DFT results

According to r2SCANh, monoclinic Al3In2As5 (C2, no. 5) has an εs of 11.4.
At the r2SCAN+U, with HSE06's ε∞ level, monoclinic FeTlF4 (P21/m, no. 11) shows an εs of 13.4.
According to r²SCAN, MgMoO4 (F-43m) has an εs of 3.1. As measured, MgMoO4 (C2/m) has a static permittivity of 7 (polycrystal, microwave measurement).
At the r2SCAN+U, with HSE06's ε∞ level, tetragonal NiMgO2 (P4/mmm, no. 123) shows an εs of 10.4.
According to r²SCAN, monoclinic TiHf2O6 (P21/c, no. 14) has an εs of 22.3.
According to HSEsol, BiZrNbO6 (Pna21) has an εs of 69.2.
According to B3LYP, SrGe3Se4 (R3m) has an εs of 10.9.
According to r2SCANh, rhombohedral KNb3O12Se2 (R32, no. 155) has an εs of 17.2.